DFT results

Within r²SCAN, Sr2Zn3Ga4Pb (P-4m2) (-0.8% uniaxial strain along [110]) is found to have a V/N of 21.8 A^3/atom. Within MACE-MPA-0 (machine-learned potential), Zr2Pt7 (C2/m, monoclinic) is found to have a V/N of 17.3 A^3/atom. SrCa3Ge6 (Pm) was studied in PET-OMat-S (machine-learned potential), where its V/N equals 29.0 A^3/atom. Sr4In3AuN4 (I4mm) (+1.5% biaxial strain in the (001) plane) was studied in MACE-MPA-0 (machine-learned potential), where its V/N equals 21.1 A^3/atom. Within r2SCAN+D3(BJ), Ge3S4Te2 (P3m1, trigonal) is found to have a V/N of 22.2 A^3/atom. Within r²SCAN, BeCdGe2P4 (I-4, tetragonal) is found to have a V/N of 19.9 A^3/atom. MgAu2Ga (Fm-3m, cubic) was studied in TM, where its V/N equals 16.6 A^3/atom. When MgAu2Ga (P63/mmc) is measured, the volume is 17.91 Å³/atom (297 K, diffraction). Within GGA-PBEsol, A15 V3Au (Pm-3n, cubic) (-1% [110] uniaxial strain) is found to have a V/N of 13.8 A^3/atom. When unstrained V3Au (Pm-3m) is measured, the volume is 15.57 Å³/atom (diffraction). CsCl-type TaRu (under 1.5 GPa) was studied in GGA-PBEsol, where its V/N equals 15.4 A^3/atom. Measurements on TaRu (Pm-3m) at ambient pressure find a volume of 16.19 Å³/atom (diffraction). Within PET-MAD-S 1.6 (machine-learned potential), Zr3NiO (Cmcm, orthorhombic) (-0.5% [100] uniaxial strain) is found to have a V/N of 16.1 A^3/atom. Within r²SCAN, SrSnZr2O6 (R3) (at 4 GPa) is found to have a V/N of 14.1 A^3/atom. rock salt barium monosulfide (+1.6% (111) biaxial strain) was studied in mBEEF, where its V/N equals 34.1 A^3/atom. When unstrained BaS (Fm-3m) is measured, the volume is 32.58 Å³/atom (diffraction). SiTe (silicon monotelluride) (Cmc21, orthorhombic) (initial space group Cmc21) was studied in BEEF-vdW, where its V/N equals 30.4 A^3/atom. Within SevenNet-l3i5+D3(BJ) (machine-learned potential), Sr2PtH4 (I4/mmm, tetragonal) is found to have a V/N of 14.1 A^3/atom. Sr2Zn2As3 (C2/m, monoclinic) was studied in GGA-PBEsol, where its V/N equals 23.3 A^3/atom. Experiment gives Sr2Zn2As3 (C2/m) a volume of 23.86 Å³/atom (173 K, diffraction). Within TPSS, GeO2 (Pbca) is found to have a V/N of 9.8 A^3/atom. In the lab, GeO2 (P42/mnm) shows a volume of 9.26 Å³/atom (diffraction). Within r²SCAN, X2-yttrium monosilicate (+1.5% (010) biaxial strain) is found to have a V/N of 13.7 A^3/atom. Experimentally, unstrained Y2SiO5 (C2/c) has a volume of 13.83 Å³/atom (diffraction). Within N12, MgAu2GeSe4 (I-42m, tetragonal) is found to have a V/N of 25.3 A^3/atom. VSiC2 (P3m1) (+1% uniaxial strain along [11-20]) was studied in GGA-PBEsol, where its V/N equals 10.8 A^3/atom. HgGa4As4Se (R3m) (+2.4% uniaxial strain along [1-100]) was studied in PET-MAD-S 1.6+D3(BJ) (machine-learned potential), where its V/N equals 23.9 A^3/atom. Within PET-OMat-S (machine-learned potential), Al6Si5 (R-3c, rhombohedral) is found to have a V/N of 19.4 A^3/atom. Cd4Ag5 (I4/mmm, tetragonal) was studied in r²SCAN, where its V/N equals 18.7 A^3/atom. Within GGA-PBEsol, LaGaH6 (R-3m, rhombohedral) is found to have a V/N of 9.0 A^3/atom. HfTi2Cr2N5 (R3m, rhombohedral) (-1.2% (10-10) biaxial strain) was studied in SevenNet-0 (machine-learned potential), where its V/N equals 9.8 A^3/atom.